First-principles data

Formula; Space group; Case; Functional; Remark; Result; observed
Ag16Be7CrGe8S32; No. 82; -; r2SCANh; -; formation energy per atom -0.55 eV/atom; -
Li2HgSiTe4; No. 121; -; HSE06+D3; -; magnetic moment 0.00 μB/atom; -
NiMnF6; No. 148; -; r2SCAN+U; -; cell volume per atom 11.5 Å³ per atom; -
SrAg2SiS4; No. 121; -; DFT (r2SCAN); -; cell volume per atom 21.9 Å³ per atom; -
ferroelectric perovskite cadmium metatitanate; No. 33; -; hybrid DFT (HSE06); -; formation energy per atom -2.35 eV/atom; CdTiO3 (phase not stated): formation enthalpy = -1231.8 kJ/mol (298 K)
TiS2 (titanium disulphide); No. 166; (0001) facet; r2SCAN+rVV10; -; VBM depth below vacuum 6.08 eV; -
Rb2SrBr4; No. 64; -; an estimate of Ce³⁺'s light (r2SCAN+U ΔSCF and a learned potential's force constants); in a strongly distorted host; "estimated Ce³⁺ Stokes shift 0.18 eV; estimated bandwidth of each component of the Ce³⁺ emission doublet at 300 K 163 meV"; -
Ca5Si3; No. 140; -; r2SCAN with the RPA's correction; -; mean energy of a vacancy set including the random-phase approximation correction 1.39 eV; -
Hf2Al(321) surface; No. 140; -; DFT (PBEsol); -; specific surface energy 2.06 J m⁻²; -
Fe2Ge3O8(100) surface; No. 12; on: cation; r2SCAN+U; -; adsorption energy ΔE_ads of O bound to a surface metal or metalloid ion 2.50 eV; -
L12 Pt3Al; -; no spin; DFT (r2SCAN); -; "theoretical density 17.28 g/cm^3; cohesive energy (E_coh) 5.88 eV/atom; density of states at the Fermi energy 0.691 per eV per atom"; Pt3Al (phase not stated): density = 17.453 g/cm³ (X-ray)
HfTiO4 (hafnium titanate); No. 18; -; r2SCAN+rVV10; -; bulk elastic modulus 221 GPa; HfTiO4 (columbite-type (alpha-PbO2), disordered cations, Pbcn): bulk modulus = 147 GPa (ceramic, 300 K, high-pressure x-ray diffraction)
Al2SeO6; No. 136; ion: O, by: vacancy, directions: 1; a search for hops corrected in HSE06 (with a learned potential, which alone relaxed some or all structures); here with no correction for the supercell's size; O vacancy migration barrier along the lowest-energy path (HSE06) 1.98 eV; -
Pb3O2I2; Pnma; -; DFT (r2SCAN); -; "theoretical density 7.20 g/cm^3; ΔE vs. competing phases -52 meV atom⁻¹; cohesive energy (E_coh) 3.46 eV/atom"; -
AlB2-type ZrB2; P6/mmm; (11-20) surface; DFT (r2SCAN); -; WF 4.02 eV; "ZrB2 (P6/mmm): work function = 3.67 eV (extrapolated to 0 K; increases linearly with temperature, thermionic emission)"
CuBiSbAs(001) surface; No. 123; -; the study of adsorption in HSE06 (starting from r2SCAN's structures); on one of two sides that nearly tie; H adsorption energy (HSE06) 0.77 eV; -
TiV3Ga2C2; No. 156; -; DFT (r2SCAN); -; magnetic moment 0.00 μB/atom; -
TaNb3C4; No. 65; Bi at infinite dilution; DFT (r2SCAN); -; "dilute heat of solution of Bi 6.21 eV; dissolution energy of bismuth at saturation 6.21 eV; lattice volume change per dissolved bismuth atom 9.9 Å3"; -
V6CrSi(111) surface; No. 200; -; DFT (r2SCAN); -; specific surface energy 2.79 J m⁻²; -
TmAgW2O8; P2/c; -; hybrid DFT (HSE06); -; cell volume per atom 12.8 Å³ per atom; -
Y3Ir3Al(130) surface; No. 63; -; DFT (r2SCAN); -; WF 3.53 eV; -
BiBO3 (bismuth orthoborate); No. 14; (010) facet, against: water; band alignment (HSE06, as a correction to r2SCAN+rVV10); about 1.0 eV more on a face of like energy; height of the HSE06 conduction band edge above the water reduction level at pH 7 2.01 eV; -
Ga2SnI8; No. 12; -; r2SCAN+rVV10; -; cell volume per atom 43.5 Å³ per atom; -
Ba3Zn6Si4TeO20; No. 12; -; DFT (r2SCAN); -; formation energy per atom -2.45 eV/atom; -
Fe2P-type Pt2Ge; P-62m; (11-21) surface; the study of adsorption in BEEF-vdW (on RPBE's structures); -; "BEEF-vdW ensemble spread of the O* binding energy 0.22 eV; BEEF-vdW ensemble standard deviation of the CO adsorption energy 0.19 eV; BEEF-vdW ensemble uncertainty in the adsorption energy difference between O and CO 0.32 eV"; -
In5As3S3(010) surface; No. 8; slab: large; the study of adsorption in HSE06+D4 (starting from r2SCAN's structures); -; H* adsorption energy ΔE_ads (hybrid DFT, HSE06+D4) 0.63 eV; -
Tb2Ni2Zn(001) surface; No. 71; no spin; DFT (PBEsol); -; WF 2.65 eV; -
Zr3Ni2Ge3(010) surface; No. 63; no spin; DFT (r2SCAN); -; specific surface energy 1.60 J m⁻²; -
Rb4CdCl6; R-3c; -; r2SCAN+rVV10; -; formation energy per atom -2.09 eV/atom; formation enthalpy = -2180 kJ/mol (by solution calorimetry)
Ag2InAlSe4; No. 82; -; hybrid DFT (HSE06); -; "calculated minimum vertical gap between the valence and conduction bands 1.61 eV; bandgap calculated with spin–orbit coupling (SOC) 1.55 eV"; -
ZrPt2In7(118) surface; No. 139; -; DFT (r2SCAN); -; WF 4.23 eV; -
V3CAs; No. 63; -; DFT (PBEsol); -; "G 86 GPa; Young modulus 226 GPa"; -